First-principles data

HoN (holmium(III) nitride) (Fm3̄m, #225), with r2SCAN cell and atomic positions | G0W0@HSE06 (remark: 4f levels left out) | calculated E_gap 1.22 eV [measured: HoN (Fm-3m): smallest direct gap = 1.48 eV (film, optical spectroscopy)]
Bi₂Ge₃O₉ (P6₃/m, #176) | B3LYP | calculated E_gap 4.98 eV
chalcopyrite silver gallium ditelluride | MS2 (remark: without LO-TO splitting) | maximum zone-center phonon frequency (no LO-TO splitting) 203 cm^-1
LaSbS₂Br₂ (P2₁/c, #14) | rVV10 | heat of formation -1.37 eV/atom
bytízite (Cu₃SbSe₃) | HSE06 | calculated direct band gap 1.73 eV
2H-MoSe2 (P63/mmc) | r2SCAN | elastic tensor component C44 7.8 GPa [measured: C44 = 17.75 GPa (Raman spectroscopy)]
PbO (plumbous oxide) (P4/nmm, #129) | revPBE+D3 | ε_s 18.3 [measured: static permittivity = 25.9 (tetragonal, 298 K)]
B2 RuAl (Pm-3m) | HSE06 | K_0 226 GPa [measured: bulk modulus = 208 GPa (polycrystal, experimental column of Table 8)]
CdIn2S4 (Fd-3m) | PBE0 (remark: of the electrons alone, at long wavelengths) | index of refraction 2.46 | birefringence δ 0.000 [measured: refractive index = 2.55]
Cs₃Sb₂Br₉ (caesium antimony bromide) (P3̄m1, #164) | B3LYP | calculated E_gap 3.19 eV [measured: optical gap = 2.52 eV (powder, absorption edge)]
VCo₃ (P6₃/mmc, #194) | vdW-DF2 | heat of formation -0.16 eV/atom
rutile zinc(II) fluoride | r2SCAN+D4 | K_0 119 GPa [measured: bulk modulus = 109.57 GPa (rutile, 298 K, isothermal, Hill average of single-crystal constants, ultrasonic pulse)]
AlVTe₂O₈ (P2₁/c, #14), structure relaxed with r2SCAN+rVV10 | LC-ωPBE | calculated E_gap 9.16 eV [measured: band gap = 2.9 eV (UV-vis diffuse reflectance)]
α-trizinc diphosphide (P4₂/nmc, #137) | HSE06+D3 | heat of formation -0.23 eV/atom [measured: formation enthalpy = -160 kJ/mol (298 K, thermochemical tables)]
BiMn₂O₅ (Pbam, #55) | r2SCAN+U, at 300 K with vibrations | cell volume per atom 11.8 Å³ per atom [measured: volume = 11.59 Å³/atom (diffraction)]
alpha-silver gallate (R3̄m, #166) | HSE06+D3 | calculated E_gap 2.11 eV [measured: band gap = 2.4 eV (α)]